Compound & Space group & System & Functional & Volume [Å³/atom] & measured \\
\hline
Sn$_8$Ge$_7$VF$_{48}$ & Fmmm & - & r²SCAN0 & 17.9 & - \\
Sc3Mg3Pd2 & P-62m & - & r2SCAN meta-GGA & 20.6 & - \\
Mg$_{16}$SiC$_7$ & Fm$\bar{3}$m & - & r²SCANh & 14.2 & - \\
La$_8$Ge$_3$Te$_4$S & R$\bar{3}$m & - & r²SCAN+rVV10 & 31.7 & - \\
Ba$_2$SmNbO$_6$ & Fm$\bar{3}$m & - & r2SCAN meta-GGA & 15.7 & - \\
Cd$_2$Si$_2$Sb$_3$P & C2 & - & r2SCAN meta-GGA & 27.8 & - \\
Sr$_5$Nb$_8$O$_{24}$ & Pm$\bar{3}$m & - & r2SCAN meta-GGA & 13.6 & - \\
Y$_3$InN & Pm$\bar{3}$m & - & r2SCAN meta-GGA & 22.2 & - \\
CsAlTe3 & P21/c & - & r2SCAN meta-GGA & 41.7 & - \\
hexagonal Ge2Sb2Te5 & P-3m1 & - & HSE06+D3 & 28.1 & - \\
Y$_3$MgCu$_4$ & R$\bar{3}$m & - & r2SCAN meta-GGA & 19.5 & - \\
HfVO$_4$ & P2/c & - & r2SCAN meta-GGA & 10.3 & - \\
monazite-type BiPO$_4$ & - & - & r²SCAN+rVV10 & 12.2 & BiPO4 (P21/m): volume = 13.44 Å³/atom (diffraction) \\
Ba$_4$Zr$_3$TiO$_{12}$ & R3m & spin polarisation off & r²SCANh & 14.2 & - \\
TiAl$_4$C$_4$ & P$\bar{3}$m1 & - & r2SCAN meta-GGA & 11.1 & - \\
CaZnAl$_3$ & I4mm & - & r2SCAN meta-GGA & 19.7 & - \\
Sr$_2$AlGe$_3$ & Pnma & - & r2SCAN meta-GGA & 25.7 & - \\
Hf$_3$Co$_2$Zn$_3$ & Cmcm & - & r2SCAN meta-GGA & 16.1 & - \\
Nb$_3$Ge & P4$_2$/n & - & r²SCAN+rVV10 & 17.4 & Nb3Ge (Pm-3n): volume = 17.25 Å³/atom (diffraction) \\
Fe3Co3Si2 & Pmmm & - & r2SCAN meta-GGA & 10.9 & - \\
LiIr & P$\bar{6}$m2 & - & r2SCAN meta-GGA & 13.2 & volume = 13.36 Å³/atom (diffraction) \\
NiZnGa & P4$_2$/mmc & - & r2SCAN meta-GGA & 14.7 & - \\
Bi$_3$TaO$_7$ & P$\bar{1}$ & - & r2SCAN meta-GGA & 14.9 & - \\
Ca$_4$ZnO$_5$ & I4 & - & r2SCAN meta-GGA & 13.0 & - \\